When KGdCuO3 (C2/m) is calculated with r²SCAN+U with independent particles and r²SCAN+U's gap, where absorption reaches 1 per μm, the photon energy at which absorption reaches 1 per μm is 1.90 eV.
We ran r2SCAN meta-GGA on Ca7In3N2 (Cmmm, no. 65) and found that its net moment is 0.00 μB/atom.
When CaZrAs2 (R-3m, no. 166) is calculated with anisotropic Eliashberg theory in r²SCAN, the superconducting temperature by anisotropic Eliashberg theory in r2SCAN, with any correction for spin-orbit coupling is 0.0 K.
When K3LaTe2O9 (P63/mmc, no. 194) is calculated with Meep, on r²SCAN with the gap of HSE06, the efficiency of a flat lens's zone at 365 nm is 37.1 %.
We ran r2SCAN meta-GGA on Ba3Al10TiO20(1 1 -1) surface (C2/m, no. 12) and found that its surface energy is 1.53 J/m2.
We ran r²SCAN+rVV10, harmonic on La5Zn2O2 (Ima2, no. 46) and found that its lowest phonon among the waves that double the cell (negative if imaginary) by r2SCAN is 17 cm⁻¹, its highest phonon at Γ without the LO shift by r2SCAN is 400 cm⁻¹, its lowest optical phonon at Γ (negative if imaginary) by r2SCAN is 25 cm⁻¹, its mean phonon frequency by r2SCAN is 144 cm⁻¹, its zero-point energy by r2SCAN is 26.9 meV per atom and its ratio of the lowest phonon gap's upper edge to its lower (1 if there is no gap) by r2SCAN is 1.1.
When KLaSi(CN2)4 (P21212, no. 18) is calculated with r²SCAN, static, by perturbation theory, the largest static d for like polarisations is 1.23 pm/V and the powder-averaged static d is 0.904 pm/V.
We ran r²SCAN+U on Cu9(PO4)8 (P-1) and found that its energy of formation is -1.63 eV/atom.
In the lab, MgS (Fm-3m) shows a density of 2.7 g/cm³ and a cohesive energy of 4.04 eV per atom (with the zero-point energy taken out). When MgS (magnesium sulphide) (F-43m, no. 216) is calculated with r²SCAN+rVV10, the density is 2.08 g/cm³, the energy above competing phases is 58 meV/atom and the cohesive energy is 4.09 eV/atom.
In the lab, ZnAs (Pbca) shows a thermal conductivity of 2 W/(m K) (295 K, total conductivity measured at 2-400 K). When orthorhombic zinc monoarsenide is calculated with Boltzmann equation in r²SCAN, the share of the lattice thermal conductivity that is tunnelling between modes at 300 K by the Boltzmann equation in r2SCAN is 6.00 %, the ratio of the lattice thermal conductivity in r2SCAN at 300 K in the best direction to that in the worst is 1.24, the lattice thermal conductivity in r2SCAN at 300 K in the worst direction is 2.87 W/(m K), the mean width of the phonons, as a share of their frequency, in r2SCAN at 300 K is 3.9 % and the mean lattice thermal conductivity at 300 K by the Boltzmann equation in r2SCAN is 3.30 W/(m K).
We ran r2SCAN meta-GGA on ordered Mg0.125Zn0.875O (P3m1, no. 156) and found that its electronic permittivity by r2SCAN is 4.07.
When RbSF5(2 1 1) surface (Pnma, no. 62) is calculated with r²SCAN+rVV10, the surface energy is 0.22 J/m2.